First-principles data

ilmenite-type sodium manganese trichloride, biaxial ε∥ = -3%, (11-20) plane / SevenNet-l3i5 (machine-learned potential) / frequency of the lowest Γ-point optical mode (negative values denote imaginary frequencies): 78.82 cm⁻¹
RbNa2As in R-3m / DFT-r2SCAN / electron effective mass: 0.11 m₀
Sc2HfGa5 in I4mm / PET-OMat-S (machine-learned potential) (remark: without LO-TO splitting) / highest-frequency Γ mode without LO–TO splitting: 257 cm⁻¹
LuSc3O6 in R-3 / HLE17 (remark: doubtful) / electron effective mass: 1.82 m₀
Ca2SeH2 in I4/mmm / DFT-PBEsol / Debye temperature (elastic): 394.0 K
SrMgSe2 in R-3m, biaxial ε∥ = +1%, (0001) plane / vdW-DF3-opt1 / average volume per atom: 25 Å^3/atom
Zn2SnSiN4 in I-4, -2% biaxial strain in the (001) plane / DFT-r2SCAN / energy relative to the unstrained structure: 6.875 meV atom⁻¹ / average in-plane stress (tensile positive): -4.801 GPa
PbCdSe2 in R-3m / evGW0@r2SCAN / calculated Eg^dir: 1.321 eV
Ge7S2Se2Te3 in R-3m / DFT (LDA) (remark: doubtful: the gap is so narrow that the bands may be inverted) / directional harmonic mean hole mass ⟨1/mh*⟩⁻¹: 0.030 m₀
Sc3Sb2S in Immm, constrained to the Sc3As2S lattice / PET-OMAD-S (machine-learned potential) / frequency of the lowest Γ-point optical mode (negative values denote imaginary frequencies): 46.00 cm⁻¹
CaRhNiSi2 in I-4m2, +1.2% strain applied along the [110] axis / DFT-HSE06 / average volume per atom: 16 Å^3/atom
Lu2Rh2Sb in Immm / DFT-r2SCAN / ρ_calc: 11.18 g/cc / ⟨dNN⟩: 2.730 Å / lattice constant a: 4.367 Å / unit-cell parameter b: 5.722 Å / cell length c: 8.052 Å / average nearest-neighbor distance at the 15-coordinate Lu site: 3.257 Å
InBPSb in Pmm2 / revTPSS (remark: doubtful: it includes the strain energy of another functional's geometry) / formation energy: 0.1 eV per atom
BeAg2GeTe3Se in P1, biaxial ε∥ = -1.5%, (001) plane / PET-OMAD-S (machine-learned potential) / average volume per atom: 26 Å^3/atom
CuGaAl in F-43m / mBEEF / average volume per atom: 16 Å^3/atom
Ba2CuZn in R3m / rev-vdW-DF2 / formation energy: -0.2 eV per atom
Cd2Mg3ZnS2Se4 in P1 / r2SCAN+D4 / electron effective mass: 0.19 m₀
Al5BN6 in P31m, +1% strain applied along the [0001] axis / AK13 / calculated Eg^dir: 5.712 eV
Heusler MnCo2Si, (001) plane strained biaxially by +1%, remaining dimensions unchanged / PBEsol+SOC / magnetic moment: 1.2 Bohr magnetons per atom; vs expt.: unstrained MnCo2Si (L2_1 Heusler, Fm-3m): saturation moment per atom 1.242 μB (5 K, SQUID magnetometry)
WPtRu in P4/nmm, constrained to the WPtCu lattice / PBEsol+DMFT / largest screened d-shell local moment in the paramagnetic phase: 0.180 μ_B / maximum instantaneous local moment of a d shell: 1.574 μ_B / quasiparticle mass enhancement: 1.146
HfRu2Si2 in I4/mmm / SevenNet-0 (machine-learned potential) / elastic constant C44: 0.34 GPa / ν_VRH: 0.457 / longitudinal wave speed cL in a polycrystal: 4.466 km/s / vt (polycrystal): 1.263 km/s / Debye temperature (elastic): 171.7 K
YPt3P in P4mm, biaxial ε∥ = -1%, (001) plane / DFT-HSE06 / frequency of the lowest Γ-point optical mode (negative values denote imaginary frequencies): 79.39 cm⁻¹
Ca2SrCl6 in P-62m / DFT-HSE06 / frequency of the lowest Γ-point optical mode (negative values denote imaginary frequencies): -85.46 cm⁻¹
GeTaSi2C3Sn in Cm / DFT-PBEsol / Debye temperature (elastic): 375.0 K